First-principles data

At the r2SCAN+rVV10 level, MgCdGe₂As₄ in I4̄ shows a ∂Eg/∂p of 97.5 meV/GPa, a calculated dE_g/d ln V of -6.10 eV, a calculated dE_g^dir/d ln V of -6.10 eV and a K of 62.5 GPa.
According to r2SCAN, cubic antiperovskite Na₃OCl has a ∂Eg/∂p of 84.3 meV/GPa, a calculated dE_g/d ln V of -3.15 eV, a calculated dE_g^dir/d ln V of -3.15 eV and a K of 37.3 GPa.
According to r2SCAN, samarium oxyfluoride in R3̄m (remark: 4f levels left out) has a ∂Eg/∂p of 11.1 meV/GPa, a calculated dE_g/d ln V of -1.56 eV, a calculated dE_g^dir/d ln V of -1.56 eV and a K of 141 GPa.
At the r2SCAN level, SrCaF₄ in P4/mmm shows a ∂Eg/∂p of 59.9 meV/GPa, a calculated dE_g/d ln V of -4.85 eV, a calculated dE_g^dir/d ln V of -5.01 eV and a K of 81.0 GPa.
According to r2SCAN+rVV10, Ga₂TeSe₂ in Cc has a ∂Eg/∂p of 61.6 meV/GPa, a calculated dE_g/d ln V of -2.03 eV, a calculated dE_g^dir/d ln V of -2.03 eV and a K of 33.0 GPa.
At the r2SCAN+rVV10 level, orthorhombic Sb2Se3 in Pnma shows a ∂Eg/∂p of -26.5 meV/GPa, a calculated dE_g/d ln V of 0.64 eV, a calculated dE_g^dir/d ln V of 0.86 eV and a K of 23.9 GPa. When it is measured, the pressure slope of the gap is -140 meV/GPa and the bulk modulus is 30 GPa (powder, pressure-volume equation of state).
According to r2SCAN, NaEuGeO₄ in Pnma has a ∂Eg/∂p of 11.2 meV/GPa, a calculated dE_g/d ln V of -0.99 eV, a calculated dE_g^dir/d ln V of -0.91 eV, a normalized volume derivative of the magnetic moment, (V/M)(dM/dV) of 0.09 and a K of 88.6 GPa.
According to r2SCAN+rVV10, C₁₃H₂₀Br₂O₅ in P1 has a ∂Eg/∂p of 24.5 meV/GPa, a calculated dE_g/d ln V of -0.27 eV, a calculated dE_g^dir/d ln V of -0.48 eV and a K of 11.2 GPa.